DFT results

According to a learned potential, harmonic, on a structure that the potential relaxed and DFT didn't, KLiZnCl4 (space group I-4, No. 82) has a lowest zone-center optical phonon frequency (MLIP, imaginary shown as negative) of 76 cm⁻¹, a highest Γ-point phonon frequency without LO-TO splitting (machine-learning potential) of 358 cm⁻¹, a lowest phonon frequency at cell-doubling wavevectors from a machine-learning potential (negative if imaginary) of 46 cm⁻¹, a frequency of the most unstable phonon mode with a machine-learned interatomic potential (negative, or 0 if all modes are stable) of 0 cm⁻¹, a maximum phonon frequency (machine-learning potential) of 402 cm⁻¹ and a mean phonon frequency ⟨ω⟩ (MLIP) of 172 cm⁻¹.
According to LAK, AlSiP (space group Pnma, No. 62) has an E_f of -0.4 eV per atom.
According to DFT (r2SCAN), delta-P3N5 has an incompressibility of 317 GPa. As measured, P3N5 (Imm2) has a bulk modulus of 116 GPa (powder, synchrotron XRD in a diamond anvil cell to 32.6 GPa).
According to DFT (r2SCAN), Ru4Rh3Pt9 (space group Pm-3m) has a theoretical density of 17.49 g/cm3, an E_compound − E_competing phases of 77 meV atom⁻¹, a cohesive energy (E_coh) of 5.75 eV per atom and a D(EF) of 1.33 per eV per atom.
At the hybrid DFT (HSE06) level, rock-salt PbTe shows a calculated bandgap of 1.2 eV. Experiment gives it a band gap of 0.19 eV (rock salt, 4 K, earlier experiment).
According to DFT (r2SCAN), GdHTe (space group P-6m2, No. 187) has a shear modulus G of 53.9 GPa and an E of 129 GPa.
According to DFT (PBE), Ag2Te (space group P63/m, No. 176) has an atomic volume of 53 A^3/atom. In the lab, Ag2Te (P21/c) shows a volume of 22.58 Å³/atom (295 K, diffraction).
At the DFT (r2SCAN) level, TiV2Ge3Sb3 (space group P4/nmm) shows a maximum local magnetic moment of 0.35 μ_B, a volume magnetization μ0M of 0.02 T, an absolute spin polarisation at the Fermi level of 11 % and an energy change from FM to the most stable non-FM ordering of -3 meV per magnetic atom.
At the DFT (r2SCAN) level, KCa9 (space group P4/mmm) shows an atomic volume of 45 A^3/atom.
According to hybrid DFT (HSE06), K2Ta3Re3Se6 (space group P-6, No. 174) has a calculated bandgap of 1.1 eV.
At the hybrid DFT (HSE06) level, Ga2(BO3)F3 (space group P31c, No. 159) shows a calculated bandgap of 6.4 eV.
According to DFT (r2SCAN), CaLa3C (space group Pm-3m) has an E_f of 0.0 eV per atom.
According to DFT (r2SCAN), Ag4Ta3SbO12 (space group R-3, No. 148) has a theoretical density of 8.86 g/cm3, an E_compound − E_competing phases of 15 meV atom⁻¹ and a cohesive energy (E_coh) of 5.55 eV per atom.
At the DFT (PBE) level, CsTl4Br5 (space group R-3m, No. 166) shows an atomic volume of 36 A^3/atom.
According to DFT (r2SCAN), LiTa3H8 (space group Pm-3m, No. 221) has a calculated bandgap of 0.0 eV.
According to DFT (r2SCAN), Th3MnSb4N2 (space group P4/nmm, No. 129) has an atomic volume of 25 A^3/atom.
At the DFT (r2SCAN) level, Mn3BiSb2 (space group Cmcm) shows a theoretical density of 7.60 g/cm3, an E_compound − E_competing phases of 0 meV atom⁻¹, a cohesive energy (E_coh) of 3.01 eV per atom and a D(EF) of 0.42 per eV per atom.
At the DFT (r2SCAN) level, YNi4Si (space group Cmmm, No. 65) shows an atomic volume of 13 A^3/atom.
According to r2SCAN+U, RbCoF4 (space group P4/mbm, No. 127) has an E_f of -2.5 eV per atom.
At the DFT (r2SCAN) level, CoB2 (space group Pnma, No. 62) shows an E_f of 0.1 eV per atom.
According to hybrid DFT (HSE06), KSb4F13 (space group I4/m) has a calculated bandgap of 6.0 eV.
At the DFT (r2SCAN) level, B2 YIr (space group Pm-3m) shows an atomic volume of 20 A^3/atom. When YIr (Pm-3m) is measured, the volume is 19.65 Å³/atom (diffraction).
At the r2SCAN+U level, HgAlCrF5 (space group Imma, No. 74) shows a net magnetic moment μ of 0.0 Bohr magnetons per atom.
According to DFT (r2SCAN), Na4Mn4P3N (space group P4mm) has an atomic volume of 18 A^3/atom.
According to an optimally tuned hybrid, SiBPO6 (space group P212121, No. 19) has a calculated bandgap of 11.0 eV.
At the DFT (r2SCAN) level, CrNbO4 (space group Cmmm, No. 65) shows a theoretical density of 5.34 g/cm3, an E_compound − E_competing phases of 30 meV atom⁻¹ and a cohesive energy (E_coh) of 6.23 eV per atom.
At the r2SCAN+U+rVV10 level, Mn2F5 (space group P-1, No. 2) shows a theoretical density of 3.71 g/cm3 and an E_compound − E_competing phases of 1 meV atom⁻¹. Experiment gives Mn2F5 (phase not stated) a density of 3.86 g/cm³ (powder, directly measured, not X-ray).
At the PBEsol+DMFT at 600 K, paramagnetic level, double perovskite Ca2MnWO6 shows a highest DMFT-calculated instantaneous local moment along the quantization axis of 4.81 μ_B, a largest PM-state long-lived site magnetic moment along one axis calculated with DMFT of 4.8 μ_B and a calculated energy gap of the paramagnetic state from dynamical mean-field theory of 2.4 eV.
At the DFT (r2SCAN) level, FeB (space group I41/amd, No. 141) shows an E_f of -0.3 eV per atom. When FeB (orthorhombic, Pnma) is measured, the formation enthalpy is -71.1 kJ/mol (298.15 K).
According to DFT (r2SCAN), Ca3SnTe4 (space group R-3m) has a net magnetic moment μ of 0.0 Bohr magnetons per atom.
At the DFT (PBE) level, Sr3Lu2O5Br2 (space group I4/mmm, No. 139) shows a calculated bandgap of 3.1 eV.
At the r2SCANh level, Y2PH3 (space group P-3m1, No. 164) shows an atomic volume of 13 A^3/atom.